Calculated properties

BaNaP3O9 (P212121, orthorhombic)
functional: rev-vdW-DF2
average volume per atom: 14.1 A^3/atom
experiment: volume 14.02 Å³/atom (diffraction)

Tl2Te (C2/c, monoclinic)
functional: PBE+D3
unit cell dimension a: 15.774 Å
unit-cell edge length b: 8.980 Å
c: 31.248 Å
crystallographic angle β: 100.56 °

full-Heusler TiCo2Si
functional: revTPSS
net magnetic moment μ: 0.50 μB/atom
experiment: saturation moment per atom 0.4725 μB (polycrystal, 2 K, SQUID-VSM saturation magnetization)

CsGeB3O7 (Pna21), on the r2SCAN structure
functional: PBE0
calculated smallest direct band-gap energy E_g,dir: 7.48 eV
experiment: band gap 5.76 eV

pyrite-type CoSe2
functional: r²SCANh
average volume per atom: 17.3 A^3/atom
experiment: volume 16.76 Å³/atom (diffraction)

chalcopyrite CuInSe2 (I-42d)
functional: BLYP
calculated energy band gap: 0.00 eV
experiment: band gap 1.05 eV (optical absorption)

rhombohedral perovskite AlPrO3
functional: r²SCAN+D3
unit cell dimension a: 5.336 Å
c: 12.957 Å
experiment: a = 5.334, c = 12.984 Å (neutron powder diffraction)

C40 VSi2 (P6422)
functional: r²SCAN+D3
formation enthalpy: -0.53 eV/atom
experiment: formation enthalpy -30 kcal/mol (298 K)